DFT results

At the AM05 level, intermetallic CrFeNi2 [Pmmm] (remark: doubtful: it includes the strain energy of another functional's geometry) shows a ΔHf of 0.05 eV per atom.
According to DFT-PBE, In2AlAs3 [P3m1] (remark: doubtful: the gap is so narrow that the bands may be crossed or inverted) has a calculated lowest direct band-gap energy E_dir of 0.049 eV.
At the DFT-PBEsol level, a 2D form of molybdenum sulfide MoS2 (uniaxial strain εxx = +1.5%, x ∥ shortest lattice vector) (remark: doubtful: the k-points may have missed a band edge, or a crossing of bands) shows an EA of 4.27 eV.
At the PET-OMat-S (machine-learned potential) level, In2Ag3Bi2 [C2/m] shows a lowest optical phonon frequency at Γ (imaginary shown as negative) of 24.06 1/cm.
According to DFT-r2SCAN, Cd2HgZnTe4 [P3m1] (P3m1 order with 20% unlike pairs) has a unit cell dimension a of 4.551 Å, a c of 15.01 Å, a ρ of 6.176 g/cm³ and a ⟨dNN⟩ of 2.769 Å.
At the rSCAN level, the aluminum tantalum oxide AlTaO4 [P-4m2] (remark: doubtful) shows an electron effective mass m* of 0.85 m_0.
At the rev-vdW-DF2 level, a 2D form of ZrSnS2Se2 shows a calculated bandgap of 0.00 eV.
According to DFT-HSE06, a 2D form of Mo2S3Se (remark: doubtful) has an EA of 3.93 eV.
At the LAK level, Sc2LuAlO6 [P-6m2] shows an electron effective mass m* of 0.63 m_0.
At the DFT-PBE level, T′-Pr2CuO4 [I4/mmm] (+0.5% biaxial strain parallel to (001)) shows a net magnetization of 0.50 μB/atom.
At the rev-vdW-DF2 level, WMoSe3Te [P3m1] shows a V/N of 21.7 A^3/atom.
According to MACE-MPA-0 (machine-learned potential), WC-type NbN [P-6m2] (on the lattice of WN) has a lowest optical phonon frequency at Γ (imaginary shown as negative) of 584.3 1/cm.
At the PET-MAD-S 1.6 (machine-learned potential) level, BaPtIn [P-6m2] shows a single-crystal elastic constant C44 of 19.50 GPa and an isotropic Poisson ratio (VRH) of 0.397.
At the DFT-PBE level, Co2NiSi6 [I4/mmm] (-2% biaxial strain in the (001) plane) shows an electronic DOS in a window of about ±0.2 eV centered on the Fermi energy of 0.235 states/eV per atom.
At the PET-MAD-S 1.6 (machine-learned potential) level, the aluminum nitride AlN [Fm-3m] shows a G_Hill of 202.0 GPa, a VRH-averaged elastic modulus E of 468.8 GPa, a single-crystal elastic constant C11 of 388.4 GPa, a single-crystal elastic constant C12 of 150.7 GPa, a single-crystal elastic constant C44 of 288.3 GPa and an isotropic Poisson ratio (VRH) of 0.160. Experiment gives AlN (P63mc) a shear modulus of 127 GPa (ceramic) and a Poisson's ratio of 0.26. Experiment gives AlN (phase not stated) a Young's modulus of 320 GPa (298 K, sintered engineering ceramic, bending).
According to r²SCAN+rVV10, SnSSe [Cm] (+2% biaxial strain parallel to (001)) has a calculated bandgap of 1.05 eV. Experiment gives SnSSe (alloy, P-3m1) a band gap of 1.59 eV (nanostructure, diffuse reflectance).
According to SCAN, the tantalum tungsten nitride TaW2N3 [P-3m1] (at a pressure of 9 GPa) has an electronic DOS in a window of about ±0.2 eV centered on the Fermi energy of 0.452 states/eV per atom.
According to MACE-MPA-0 (machine-learned potential), Ba3NP [Pm-3m] (remark: without LO-TO splitting) has an ω_max(Γ) of 96 1/cm.
According to HSE06@PBE, C3Si [P-4m2] has a calculated bandgap of 2.25 eV.
According to PET-OMat-S (machine-learned potential), the tungsten oxide WO3 [Pm-3m] (+1% biaxial strain parallel to (001)) has a lowest optical phonon frequency at Γ (imaginary shown as negative) of -112.9 1/cm.
At the DFT-PBEsol level, TiSiC2 [R3m] (uniaxial strain ε = +1.6% along [0001]) shows a unit cell dimension a of 3.158 Å, a c of 16.24 Å, a ρ of 3.550 g/cm³, a ⟨dNN⟩ of 1.937 Å, a shortest C–neighbor distance in the first coordination shell of 1.917 Å and a longest C–X distance (X = first-shell neighbor) of 2.095 Å.
At the DFT-PBEsol level, TaCu [R-3m] (+2.25% biaxial strain in the (0001) plane) (remark: doubtful) shows a strain energy of 15.74 meV atom⁻¹.
According to BLYP, the tungsten niobium chromium nitride WNbCrN3 [R32] has a net magnetization of 0.26 μB/atom.
According to DFT-PBE, NaLiI6O16 [P-4] (+1.6% biaxial strain in the (100) plane) has a c of 6.126 Å.